LiAlP2Se6(0001) surface [P-31c] by r2SCAN meta-GGA -> specific surface energy 0.03 J/m²
Sm2Th2UO10 [R-3m], (01-15) surface by r2SCAN meta-GGA (remark: 4f levels left out) -> VBM depth below vacuum 6.10 eV
SeO2 [P212121] by r2SCAN+D4 -> average volume per atom 14.7 Å³ per atom [experimental value: SeO2 (P42/mbc): volume 14.75 Å³/atom (286 K, diffraction)]
Sr5Ta4O15 [P-3m1] by r2SCAN meta-GGA -> E_f -3.31 eV atom⁻¹
TiGe2N4 [P21/m] by r2SCAN meta-GGA -> magnetization M 0.00 μ_B/atom
C15 NbCo2 [Fd-3m] by r2SCAN meta-GGA -> G-modulus 87 GPa, elastic modulus 230 GPa [experimental value: Young's modulus 290 GPa (nanoindentation)]
Ag2MgI4 [I-4], ion: Mn2+ by a hybrid's calculation of manganese's light (HSE06 ΔSCF on r2SCAN+U's structure, scaled to measurement) -> photon energy of Mn(II) emission 2.23 eV
Zn5Ga16Si3As24 [P2] by r2SCAN meta-GGA -> E_f -0.37 eV atom⁻¹